Simulation summary

KS₈ (space group No. 119)
functional: MS-B86bl
formation energy per atom: -0.03 eV atom⁻¹

PbSi3 (space group Fmm2)
functional: DFT (PBEsol)
density of states N(E) averaged over approximately E_F ± 0.2 eV: 0.073 states/eV per atom
modulus of rigidity (Hill average): 29.04 GPa
Young's modulus (Voigt–Reuss–Hill average): 75.19 GPa
Hill-averaged Poisson ratio: 0.295
aggregate compressional wave velocity V_P: 4.590 km/s
aggregate shear-wave velocity V_S: 2.477 km/s

RbNa₅H₆ (space group No. 189)
functional: RPA@r²SCAN
remark: doubtful: the cell and its end members may not have kept one structure
excess enthalpy over a mechanical mixture of P63/mmc NaH and P63/mmc RbH: 37.16 meV per atom

B33 HfNi (space group No. 63)
functional: DFT (PBEsol)
volume per atom: 15.7 Å³/atom

CsRbLi3I5 (space group Cm)
functional: DFT-LDA
average electron effective mass: 0.30 mₑ

1T-TiS₂ (space group No. 164), uniaxially strained by +1% along [112̄0]
functional: HSE12s
theoretical E_g (direct): 1.258 eV

BaNiO3 (space group P63mc), +1.5% uniaxial strain along [11-20]
functional: mBEEF
volume per atom: 13.6 Å³/atom
experiment: unstrained BaNiO3 (P63mc): volume = 13.20 Å³/atom (diffraction)

K₃NaN₄Br₂ (space group No. 8)
functional: r2SCAN meta-GGA
volume per atom: 23.6 Å³/atom

CsRbNa2S2 (space group P4mm)
functional: DFT (PBEsol)
theoretical band gap: 2.37 eV

ZrNi₅ (space group No. 65)
functional: DFT (PBEsol)
volume per atom: 11.9 Å³/atom

SnCl₂ (space group No. 12)
functional: r²SCAN+rVV10
shortest Cl–neighbor distance in the first coordination shell: 2.630 Å
maximum first-shell Cl–neighbour separation r_max: 2.909 Å

Ba₂Sc₂AsP (space group No. 74)
functional: DFT (PBEsol)
formation energy per atom: -0.98 eV atom⁻¹

ZrNi4Au (space group F-43m)
functional: HISS
volume per atom: 12.8 Å³/atom

K₃NaN₄Cl₂ (space group No. 8)
functional: PET-MAD-S 1.6 (machine-learned potential)
aggregate shear-wave velocity V_S: 2.430 km/s
Debye characteristic temperature from elastic data: 287.3 K

BeTe (space group No. 216), applied [110]–[001] shear of +2.25%
functional: r2SCAN meta-GGA
remark: without LO-TO splitting
ω_max(Γ): 463 cm⁻¹
experiment: BeTe (F-43m): highest zone-centre phonon = 461 cm⁻¹ (film, Raman scattering)

NiSiO₃ (space group No. 148)
functional: MACE-MPA-0 (machine-learned potential)
remark: without LO-TO splitting
ω_max(Γ): 763 cm⁻¹

Sn₄Se₃Te (space group No. 166)
functional: optB88-vdW
volume per atom: 30.2 Å³/atom

BaCa₃O₄ (space group No. 65)
functional: PBEsol+D3(BJ)
theoretical E_g (direct): 2.733 eV

RbPbIrH6 (space group F-43m)
functional: r2SCAN meta-GGA
volume per atom: 13.6 Å³/atom

GaInNAs (space group No. 31)
functional: DFT (PBEsol)
remark: without LO-TO splitting
ω_max(Γ): 565 cm⁻¹

BaAu2PbTe4 (space group I222)
functional: r2SCAN meta-GGA
ρ: 7.228 g/cm^3
avg. NN distance r_NN: 2.779 Å
unit-cell parameter a: 7.467 Å
lattice parameter b: 8.590 Å
c: 8.947 Å
average of the 4 shortest interatomic distances from the Pb site: 2.895 Å

Mg₂Hg₂STe₃ (space group No. 25)
functional: r²SCAN-L
average electron effective mass: 0.11 mₑ

TaNi₆Cu (space group No. 187)
functional: DFT (PBEsol)
C33: 401.8 GPa
C44: 69.14 GPa
Hill-averaged Poisson ratio: 0.338
aggregate compressional wave velocity V_P: 5.547 km/s
aggregate shear-wave velocity V_S: 2.742 km/s
Debye characteristic temperature from elastic data: 408.7 K

LiMgPtSb (space group F-43m)
functional: HSE06 hybrid DFT
volume per atom: 16.9 Å³/atom